DFT results

Compound	Symmetry	Functional	V/N [Å^3/atom]	measured
MgTeMoO6	P21212	r2SCAN+rVV10	12.9	volume = 13.12 Å³/atom (296 K, diffraction)
HgGa4Sb4Te	Cm	HSE06	30.0	-
tetragonal HfZrIr<sub>2</sub>Sb<sub>2</sub>	P-42m	vdW-DF3-opt2	21.5	-
tetragonal TiNiAl<sub>5</sub>	P4/mmm	PET-OMat-S (machine-learned potential)	15.5	-
monoclinic MgGaAlS<sub>3</sub>Se	Cm	PBEsol	22.6	-
PtNi2	Cmcm	PBEsol	12.1	-
monoclinic Au<sub>4</sub>AgSn	C2/m	N12	18.2	-
orthorhombic Au<sub>2</sub>GeSb	Pmmn	PBEsol	21.2	-
monoclinic HgZn<sub>4</sub>SeTe<sub>4</sub>	Cm	r2SCAN+rVV10	28.0	-
orthorhombic In<sub>2</sub>BiS	Fddd	PET-OMat-S (machine-learned potential)	27.5	-
La5GaSe4	I4/m	PET-OMAD-S (machine-learned potential)	28.0	-
NbV2W9	Immm	r2SCAN+SOC	15.6	-